Simulation summary

PBE predicts that KNaH2Se2 in Pm, no. 6 has a volume per atom of 24 A^3/atom. HSE06 gives SrCl2 in Pnnm (on the lattice of CaCl2) a calculated electronic band gap of 6.9 eV. When unstrained SrCl2 (Fm-3m) is measured, the band gap is 7.5 eV (Cl K and L2). r²SCAN gives NaScW2O8 in I-4, no. 82 an average electron effective mass of 2.18 m_0. PET-OMat-S (machine-learned potential) predicts that Fe3Co2Ni in P4/mmm, no. 123 has a bulk modulus of 164 GPa. PET-OMAD-S (machine-learned potential) predicts that α-WO3 in P4/ncc, no. 130 (+3% biaxial strain in (100), no Poisson relaxation) has a strain energy of 14.62 meV per atom and an avg. in-plane stress (+ = tension) of 5.943 GPa. MACE-MPA-0 (machine-learned potential) gives Sc6InN7 in Immm, no. 71 a volume per atom of 12 A^3/atom. PBE+D3(BJ) predicts that ZnSn5O6 in P4mm, no. 99 has an orientationally averaged effective hole mass (harmonic average) of 1.263 m_0. LDA gives MoSeTe in P-6m2 a calculated electronic band gap of 0.6 eV. HSE06@PBE gives Ge2N2O in Cmc2_1, no. 36 (-3.6% (100) biaxial strain) a calculated electronic band gap of 4.1 eV. PBE gives CuPt-ordered In2PAs a G_H of 27.34 GPa, an isotropic Young's modulus in the Voigt–Reuss–Hill (VRH) scheme of 70.04 GPa, a C11 of 94.85 GPa, a C12 of 35.96 GPa, a C13 of 28.81 GPa and a C33 of 103.1 GPa. PET-OMAD-S (machine-learned potential) gives hcp Zr (-0.5% uniaxial deformation along [0001]) a volume per atom of 22 A^3/atom. In experiments on unstrained Zr (P63/mmc), the volume is 23.28 Å³/atom (diffraction). PBE+D3(BJ) predicts that VSnSe4 in P-3m1 (-0.75% uniaxial strain along [11-20]) has a magnetization M of 0.2 Bohr magnetons per atom. r²SCAN gives SnMgSiGeN4 in Cm, no. 8 (+1% (001) biaxial strain) a unit cell dimension a of 8.868 angstrom, a b lattice parameter of 5.545 angstrom, a c of 5.015 angstrom, a volumetric mass density of 4.851 g/cm^3, an average nearest-neighbor distance of 1.850 angstrom and a d_min(Mg–first shell) of 2.082 angstrom. r²SCAN predicts that HgZn3Se2Te2 in Pm (remark: doubtful) has an orientationally averaged effective hole mass (harmonic average) of 0.473 m_0. PBE gives ZnTiBr6 in R-3, no. 148 a calculated lowest direct bandgap of 1.279 eV. SevenNet-l3i5 (machine-learned potential) gives ScAu2 in Fd-3m, no. 227 a volume per atom of 20 A^3/atom. PBE predicts that GeTiO4 in F-43m, no. 216 (at the lattice parameters of GeSiO4) (remark: doubtful) has an average electron effective mass of 3.66 m_0. PET-OMat-S (machine-learned potential) gives Mn3RhN in Pm-3m, no. 221 (under 6 GPa) a lowest q = 0 optical phonon frequency ν_opt (minus sign if imaginary) of 107.1 1/cm. MS2 gives WZ GaAs (under uniaxial strain of +3.6% in the [0001] direction, other dimensions fixed) a strain energy of 13.97 meV per atom and an applied uniaxial stress (σ > 0 for tension) of 5.247 GPa. rSCAN predicts that Li3PS2Se2 in Fmm2 (-4.5% uniaxial strain along [001], other dimensions held) has a calculated lowest direct bandgap of 1.959 eV. PET-OMat-S (machine-learned potential) gives Li3SbTe4 in Amm2, no. 38 an energy per atom referenced to the I-42m atomic arrangement of 13.34 meV per atom. r²SCAN gives HfSnGe4Si2O16 in Cm, no. 8 a unit cell dimension a of 8.889 angstrom, a b lattice parameter of 5.819 angstrom, a c of 9.963 angstrom, a volumetric mass density of 6.450 g/cm^3, an average nearest-neighbor distance of 1.862 angstrom and a conventional-cell β of 116.0 deg. PBE predicts that In2GaAlAs4 in Pmm2 has an E_f of -0.3 eV atom⁻¹. PBEsol gives In4AlP5 in Imm2, no. 44 (under 8 GPa) an orientationally averaged effective hole mass (harmonic average) of 0.307 m_0. EAM (force field) predicts that TiMoCo4 in P-6m2, no. 187 has a volume per atom of 13 A^3/atom. PBE gives Li5Cl4Br in I4/mmm a calculated electronic band gap of 5.6 eV. WC gives TaHf2C3 in Immm, no. 71 a mean density of states in a window of roughly ±0.2 eV centred on E_F of 0.231 states/eV per atom. PET-OMat-S (machine-learned potential) gives MgLuIn3Zn3 in P-4m2 a G_H of 16.84 GPa, an isotropic Young's modulus in the Voigt–Reuss–Hill (VRH) scheme of 45.35 GPa, a C11 of 69.04 GPa, a C12 of 42.51 GPa, a C13 of 36.06 GPa and a C33 of 75.67 GPa. PBE predicts that CdCuAl4O8 in F-43m (-1% biaxial strain in the (001) plane) has a volume per atom of 10 A^3/atom. PBE predicts that MnPtF6 in R-3, no. 148 (remark: not the ground state) has a bulk modulus of 24 GPa. PBE gives ScAl3B2N6 in P1, no. 1 (remark: doubtful: it includes the strain energy of another functional's geometry) an E_f of -1.2 eV atom⁻¹. PBE+D3(BJ) predicts that HfSSe in P2/m (-1.5% biaxial strain in the (100) plane) has a unit cell dimension a of 5.988 angstrom, a b lattice parameter of 3.603 angstrom, a c of 6.225 angstrom, a volumetric mass density of 7.161 g/cm^3, an average nearest-neighbor distance of 2.569 angstrom and a d_min(Se–first shell) of 2.649 angstrom.